TcTl2F6 (P-3m1, no. 164); r2SCAN+rVV10; maximum on-site magnetic moment: 1.72 μ_B; Js: 0.00 T; energy of the lowest non-ferromagnetic order relative to the ferromagnetic state: -1 meV per magnetic atom
Mn2MgP2 (P-4m2, no. 115); r2SCAN+rVV10; maximum on-site magnetic moment: 3.74 μ_B; Js: 0.00 T; energy of the lowest non-ferromagnetic order relative to the ferromagnetic state: -540 meV per magnetic atom
FeRh4Al3 (I4/mmm); r2SCAN; maximum on-site magnetic moment: 3.40 μ_B; Js: 0.00 T; magnitude of the spin polarization at the Fermi level: 0.0 %; energy of the lowest non-ferromagnetic order relative to the ferromagnetic state: -49 meV per magnetic atom
CoLiO2 (P-1, no. 2); r2SCAN (remark: the magnetic order is undecided); maximum on-site magnetic moment: 2.47 μ_B; Js: 0.36 T; energy of the lowest non-ferromagnetic order relative to the ferromagnetic state: 0.0 meV per magnetic atom
Fe2Na3S4 (Cm, no. 8); r2SCAN; maximum on-site magnetic moment: 3.33 μ_B; Js: 0.00 T; energy of the lowest non-ferromagnetic order relative to the ferromagnetic state: -211 meV per magnetic atom
Os2YbSi2 (I4/mmm, no. 139); r2SCAN; maximum on-site magnetic moment: 0.26 μ_B; Js: 0.00 T; magnitude of the spin polarization at the Fermi level: 0.0 %; energy of the lowest non-ferromagnetic order relative to the ferromagnetic state: 0.0 meV per magnetic atom
Co2BaO3 (Imm2, no. 44); r2SCAN+U+rVV10; maximum on-site magnetic moment: 2.42 μ_B; Js: 0.00 T; energy of the lowest non-ferromagnetic order relative to the ferromagnetic state: -62.5 meV per magnetic atom
EuCaNH (R3m, no. 160); r2SCAN; maximum on-site magnetic moment: 6.59 μ_B; Js: 1.22 T; energy of the lowest non-ferromagnetic order relative to the ferromagnetic state: 4 meV per magnetic atom
zircon-type CrTbO4; r2SCAN+U (remark: 4f moments left out); maximum on-site magnetic moment: 0.80 μ_B; Js: 0.15 T; energy of the lowest non-ferromagnetic order relative to the ferromagnetic state: 5 meV per magnetic atom; vs experimental value: CrTbO4 (I41/a): ordered moment 8.97 μB (for Tb, 2 K, neutron powder diffraction)
Cs2FeO(SO4)F (P21/m); r2SCAN+U; maximum on-site magnetic moment: 3.86 μ_B; Js: 0.00 T; energy of the lowest non-ferromagnetic order relative to the ferromagnetic state: -64 meV per magnetic atom
OsSr2LiO6 (I4/m, no. 87); r2SCAN; maximum on-site magnetic moment: 0.44 μ_B; Js: 0.10 T; magnitude of the spin polarization at the Fermi level: 99 %; energy of the lowest non-ferromagnetic order relative to the ferromagnetic state: 15 meV per magnetic atom
MgGd2Na2S5 (Cmcm, no. 63); PBE; maximum on-site magnetic moment: 6.88 μ_B; Js: 0.00 T; energy of the lowest non-ferromagnetic order relative to the ferromagnetic state: -4.5 meV per magnetic atom